Calculated properties

Crystal & Space group & Theory & Atomic volume [A^3/atom] & lab value \\
\hline
HfN$_{3}$Zr$_{5}$ & Cmmm & r2SCAN & 16 & - \\
CdDy & Pm$\bar{3}$m & r2SCAN & 26 & - \\
ZnInAsTe & Pmn21 & HSE06 & 29 & - \\
LiPtGe & Pnma & r2SCAN+rVV10 & 16 & - \\
BiNbO$_{6}$Ti & Pna2$_{1}$ & r2SCAN+rVV10 & 12 & - \\
olivine-type GeMg$_{2}$Se$_{4}$ & - & r2SCAN+rVV10 & 24 & - \\
As$_{3}$S$_{22}$Sb$_{10}$Tl$_{5}$ & P1 & r2SCAN+rVV10 & 26 & - \\
B$_{4}$HfTa & P6/mmm & r2SCAN & 9 & - \\
VCoSi & Pnma & r2SCAN & 12 & volume = 12.23 Å³/atom (293 K, diffraction) \\
HfN$_{2}$Ti$_{2}$ & Immm & r2SCAN & 12 & - \\
CuMnO$_{4}$V & Cmcm & r2SCAN+U+rVV10 & 11 & volume = 11.67 Å³/atom (293 K, diffraction) \\
Ruddlesden–Popper Gd$_{2}$Na$_{2}$O$_{10}$Ti$_{3}$ & - & r2SCAN+U & 12 & - \\
GeRhTa & Pnma & r2SCAN & 15 & - \\
AsCa$_{3}$P$_{2}$ & P$\bar{6}$2m & HSE06+D3 & 24 & - \\
beta-K2SO4-type dibarium silicate & - & r2SCAN+rVV10 & 16 & volume = 15.84 Å³/atom (diffraction) \\
GeN$_{3}$Y$_{4}$ & P6$_{3}$/mmc & r2SCAN & 17 & - \\
Pb5Bi2Te8 & P-3m1 & r2SCANh & 35 & - \\
Co$_{3}$Ga$_{3}$V$_{2}$ & Immm & LDA & 11 & - \\
CrMnSb$_{2}$ & P$\bar{3}$m1 & r2SCAN & 22 & - \\
KNd2CuS4 & Cmcm & HSE06 & 25 & volume = 24.27 Å³/atom (diffraction) \\
CoGeLa & P4/nmm & r2SCAN & 21 & volume = 20.60 Å³/atom (diffraction) \\
F$_{6}$LiNa$_{2}$Ti & P2$_{1}$/c & r2SCAN+U & 11 & - \\
anti-bixbyite triberyllium dinitride & - & r2SCAN+rVV10 & 7 & volume = 6.75 Å³/atom (diffraction) \\
SiSe & Pnma & r2SCAN+rVV10 & 24 & - \\
Lu5In3 & P63/mcm & r2SCAN & 27 & - \\
VTe$_{2}$ (vanadium(IV) telluride) & P$\bar{6}$m2 & r2SCAN+rVV10 & 26 & VTe2 (C2/m): volume = 24.47 Å³/atom (diffraction) \\
As$_{2}$Cu$_{4}$Sr & R$\bar{3}$m & r2SCAN+rVV10 & 17 & volume = 17.08 Å³/atom (diffraction) \\
CuGe2As3 & Cc & r2SCAN+rVV10 & 22 & - \\
Nb$_{2}$PdS$_{5}$ & C2/m & r2SCAN & 19 & - \\
KSrVO4 & Pnma & r2SCAN+rVV10 & 15 & volume = 15.30 Å³/atom (diffraction) \\
Co$_{7}$Ni$_{3}$ & Amm2 & r2SCAN & 11 & - \\
CdNb$_{2}$Ru$_{3}$ & P4/mmm & r2SCAN & 16 & - \\